| Formula | Symmetry | Case | Theory | Remark | Result | experiment |
|---|---|---|---|---|---|---|
| NbZr2TiO8 | I-4, No. 82 | - | SevenNet-0 (machine-learned potential) | - | average volume per atom 11.4 Å³/atom | - |
| YScGa2O6 | P-3m1 | - | GGA-PBEsol | - | hole effective mass mh* harmonically averaged over directions 1.141 mₑ | - |
| Si7C9 | Pmm2, No. 25 | - | r2SCAN+rVV10 | - | average volume per atom 13.3 Å³/atom | - |
| Ni3Pt | P-6m2, No. 187 | - | GGA-PBE | - | Drude plasma energy ħω_p along the c axis 5.394 eV; (ρλ)_avg over directions 5.289 10⁻¹⁶ Ω m²; basal-plane ρλ 5.303 10⁻¹⁶ Ω m²; out-of-plane (c-axis) ρλ product 5.260 10⁻¹⁶ Ω m² | - |
| ordered Hf0.6Zr0.4N | C2/m, No. 12 | - | PET-MAD-S 1.6 (machine-learned potential) | - | average volume per atom 11.9 Å³/atom | - |
| MgZn4O5 | I-4 | -1% biaxial strain in the (001) plane | MACE-MPA-0 (machine-learned potential) | - | elastic strain energy 0.847 meV/atom; average of the two in-plane principal stresses (tension taken as positive) -1.096 GPa | - |
| TiReS3Te | P3m1 | - | vdW-DF-C09 | doubtful: it includes the strain energy of another functional's geometry | E_f -0.83 eV atom⁻¹ | - |
| Ca4ZrO6 | R-3c | - | GGA-PBE | doubtful | electron band mass 1.34 mₑ | - |
| ScGaAl2O6 | R3, No. 146 | - | GGA-PBEsol | - | electron band mass 0.46 mₑ | - |
| CaZn3O4 | Amm2, No. 38 | +2% (010) biaxial strain | mBJ | - | calculated direct band gap 3.028 eV | - |
| WN | P6_3mc, No. 186 | +1% (0001) biaxial strain | r²SCAN | - | lattice strain Δd/d0 of the (0001) planes -0.712 % | - |
| Ag3Pt | Pm-3m | - | r²SCAN | - | length of lattice vector a 4.055 Å; crystallographic density Dx 12.91 g cm⁻³; mean nearest-neighbour (NN) spacing 2.868 Å; minimum first-shell coordination distance d_min of Ag 2.868 Å; longest Ag bond length in the first coordination shell 2.868 Å | - |
| FeAs2 | Pnnm, No. 58 | - | GGA-PBE | - | average volume per atom 15.4 Å³/atom | volume 15.24 Å³/atom (diffraction) |
| Pb2BiNbO6 | Amm2, No. 38 | -3% (010) biaxial strain | optB86b-vdW | - | hole effective mass mh* harmonically averaged over directions 0.685 mₑ | - |
| CdSiNSb | P3m1, No. 156 | pressure: 0.5 GPa | r²SCAN | - | ΔV/V0 -0.698 % | - |
| FeSe | - | two-dimensional crystal, -1% in-plane biaxial strain | GGA-PBEsol | doubtful | mean nearest-neighbour (NN) spacing 2.274 Å; thickness between the outermost atoms 2.803 Å; minimum first-shell coordination distance d_min of Fe 2.274 Å; longest Fe bond length in the first coordination shell 2.533 Å | - |
| Sr | C2/m | - | PET-OMAD-S (machine-learned potential) | - | Voigt–Reuss–Hill shear modulus 6.22 GPa; VRH-averaged elastic modulus E 15.85 GPa; E − E_fcc 4.08 meV/atom; Hill-averaged Poisson ratio 0.274; longitudinal wave velocity of the polycrystalline aggregate 2.673 km/s; shear sound speed (polycrystalline) 1.492 km/s | Sr (Fm-3m): shear modulus 6.03 GPa, longitudinal speed of sound 2780 m/s, or 2.78 km/s (293 K), transverse speed of sound 1520 m/s; Sr (fcc, Fm-3m): Young's modulus 15.69 GPa, Poisson's ratio 0.28 (polycrystal, derived from measured elastic moduli) |
| ordered GaTe0.5Se0.5 | - | two-dimensional crystal | revPBE | doubtful | IP 5.56 eV | - |
| SnCdO2 | - | sheet | GGA-PBE | - | mean 2D Young's modulus 22.96 N/m | - |
| K4ZnPAs | R3m | - | HSE06@PBE | - | calculated direct band gap 1.455 eV | - |
| Sr2TiNbO6 | P4/mmm, No. 123 | - | MACE-MPA-0 (machine-learned potential) | - | lowest optical-branch frequency at the BZ center (negative for an imaginary mode) 72.72 cm-1 | - |
| ordered Mg0.5Cd0.5SnO3 | Cm, No. 8 | uniaxial [100] strain of -2% | GGA-PBE | - | longest O bond length in the first coordination shell 2.246 Å; average strain perpendicular to the loading direction 0.639 % | - |
| ordered In0.25Ga0.25Al0.5P | Pmm2, No. 25 | - | r²SCAN | - | calculated direct band gap 1.947 eV | - |
| PtNi3Si4 | Cmc2_1, No. 36 | - | GGA-PBE | - | longest Ni bond length in the first coordination shell 2.798 Å | - |
| Ti2InC | P6_3/mmc, No. 194 | - | PW91 | - | density of electronic states g(E) within roughly 0.2 eV on either side of the Fermi level 0.325 states/eV per atom | - |
| SnSi7 | P-43m | +0.5% biaxial strain in the (001) plane | MS2 | - | elastic strain energy 0.540 meV/atom; average of the two in-plane principal stresses (tension taken as positive) 0.816 GPa | - |
| fluorite TiO2 | Fm-3m, No. 225 | pressure: 7.5 GPa | DFT-LDA | - | ΔH relative to P21/c 209.1 meV/atom | - |
| demicheleite-(Br) (BiSBr) | - | uniaxial [001] strain of +2.4% | PBE+D3(BJ) | - | average volume per atom 27.0 Å³/atom | unstrained BiSBr (Pnma): volume 26.00 Å³/atom (diffraction) |
| antifluorite Na2O | - | uniaxial [111] strain of +1.2% | GGA-PBE | - | lowest optical-branch frequency at the BZ center (negative for an imaginary mode) 229.4 cm-1; mean electronic dielectric constant ε∞ 3.255; static refractive index n(0) averaged over directions 1.804 | - |
| CaTi2O4 | Cmcm, No. 63 | uniaxial [010] strain of -0.8% | GGA-PBE | - | length of lattice vector a 3.082 Å; lattice parameter b 9.732 Å; c-axis lattice parameter 10.15 Å; crystallographic density Dx 4.358 g cm⁻³; mean nearest-neighbour (NN) spacing 2.059 Å; minimum first-shell coordination distance d_min of Ti 1.978 Å | CaTi2O4 (Cmcm): a = 3.136, b = 9.727, c = 9.976 Å (diffraction, on the paper's own axes) |
| CaCu3Zn2 | Cmmm, No. 65 | -2% (010) biaxial strain | PET-MAD-S 1.6 (machine-learned potential) | - | elastic strain energy 5.454 meV/atom; average of the two in-plane principal stresses (tension taken as positive) -2.862 GPa | - |
| Hf4Zn3 | P6/mmm, No. 191 | - | PET-OMat-S (machine-learned potential) | - | average volume per atom 18.4 Å³/atom | - |